DFT results

* double perovskite Sr2AlTaO6: MS2 volume 11.8 Å³/atom
* ordered SrHgP0.5As0.5 (P-6m2, no. 187): r²SCAN volume 26.5 Å³/atom
* rutile RuO2, under biaxial strain of -1.5% in the (001) plane: GFN1-xTB (tight binding) volume 10.3 Å³/atom [measured: unstrained RuO2 (P42/mnm): volume 10.45 Å³/atom (diffraction)]
* Hf2ScN (P63/mmc, no. 194): HSE volume 17.7 Å³/atom
* Cs2PdBr4 (I4/mmm, no. 139): AM05 volume 44.1 Å³/atom
* SrGa3Si (I4mm): PET-MAD-S 1.6 (machine-learned potential) volume 20.7 Å³/atom
* gamma-MoC (P-6m2): LDA volume 10.0 Å³/atom
* La2Pd2PBiO2 (P4mm, no. 99), at p = 10 GPa: PET-OMAD-S (machine-learned potential) volume 17.1 Å³/atom
* antiperovskite Ba3SnO: GGA-PBEsol volume 31.3 Å³/atom [measured: volume 32.34 Å³/atom (diffraction)]
* antifluorite Ca2Sn, +2% [001] uniaxial strain: TM volume 35.5 Å³/atom
* TiRu3 (Pm-3m, no. 221): GAM volume 14.2 Å³/atom
* La2Ni3Sn (P-6m2, no. 187): r2SCAN+SOC volume 21.8 Å³/atom
* Ca2PdO4 (Cmmm): r2SCAN+D3(BJ) volume 14.1 Å³/atom
* MnGaGe (P4/nmm, no. 129), -2.4% [100] uniaxial strain: r2SCAN+rVV10 volume 15.2 Å³/atom
* trigonal Se (P3121): r2SCAN+D3(BJ) volume 27.0 Å³/atom [measured: volume 27.26 Å³/atom (diffraction)]
* Nb6Mo (C2/m, no. 12): r2SCAN+rVV10 volume 17.5 Å³/atom
* CaF2 (P42/mnm): PET-MAD-S 1.6 (machine-learned potential) volume 15.9 Å³/atom [measured: CaF2 (Fm-3m): volume 13.59 Å³/atom (diffraction)]
* K2LiAs (R3m): PET-MAD-S 1.6 (machine-learned potential) volume 29.8 Å³/atom
* Ca4LaYN4 (P2/m, no. 10): GGA-PBEsol volume 20.5 Å³/atom
* Co4Pt5 (I4/mmm): MACE-MPA-0 (machine-learned potential) volume 13.8 Å³/atom
* AsNO (Cc, no. 9): PET-OMAD-S (machine-learned potential) volume 15.3 Å³/atom
* ordered Cs0.25K0.25Rb0.5AgTe (I4mm, no. 107): MACE-MPA-0 (machine-learned potential) volume 34.4 Å³/atom
* SrAgAl2Si (Imm2, no. 44): GGA-PBEsol (remark: doubtful: it relaxed to a cell whose proportions differ from the given one's by over 8%) volume 20.2 Å³/atom
* ScHgGaAl (Pmmm, no. 47): HISS volume 18.4 Å³/atom